Crystal & Symmetry & Case & lab value & Method & Remark & Highest Γ-point phonon frequency [cm⁻¹] \\
\hline
TiAlO3 & R32, rhombohedral & - & - & SevenNet-0 (machine-learned potential) & without LO-TO splitting & 615 \\
PdCoB2 & P21/m & - & - & PET-OMat-S (machine-learned potential) & without LO-TO splitting & 930 \\
In2AlAsSb2 & P3m1, trigonal & (0001)-plane biaxial strain: +1% & - & PET-OMat-S (machine-learned potential) & without LO-TO splitting & 297 \\
Pb2SnTiO6 & Pmm2 & - & - & DFT (PBEsol) & without LO-TO splitting & 715 \\
2H-molybdenum ditelluride & - & (0001)-plane biaxial strain: +1.5% & unstrained MoTe2 (P63/mmc): highest zone-centre phonon = 290 cm⁻¹ (micro-Raman) & DFT-LDA & without LO-TO splitting & 290 \\
dicobalt phosphide (Co2P) & Fm-3m, cubic & at the lattice parameters of Ir2P & - & DFT (PBE) & without LO-TO splitting & 231 \\
zinc-blende gallium nitride & F-43m, cubic & +2.4% axial strain in the [001] direction & unstrained GaN (F-43m): highest zone-centre phonon = 552 cm⁻¹ & GFN1-xTB (tight binding) & without LO-TO splitting & 405 \\
rock-salt ScN & Fm-3m & - & ScN (Fm-3m): highest zone-centre phonon = 340.7 cm⁻¹ (film, spectroscopic ellipsometry) & DFT (PBE) & without LO-TO splitting & 290 \\
In2GeSiO7 & Cm, monoclinic & (100)-plane biaxial strain: -1.5% & - & DFT (PBE) & without LO-TO splitting & 1041 \\
ordered Cd0.5Zn0.5Cl2 & - & 2D form & - & DFT (PBE) & without LO-TO splitting & 245 \\
molybdenum mononitride (MoN) & P6_3/mmc, hexagonal & (0001)-plane biaxial strain: -1% & - & MACE-MPA-0 (machine-learned potential) & without LO-TO splitting & 630 \\
Ti4Co5Pt & P4/mmm & - & - & SevenNet-l3i5 (machine-learned potential) & without LO-TO splitting & 242 \\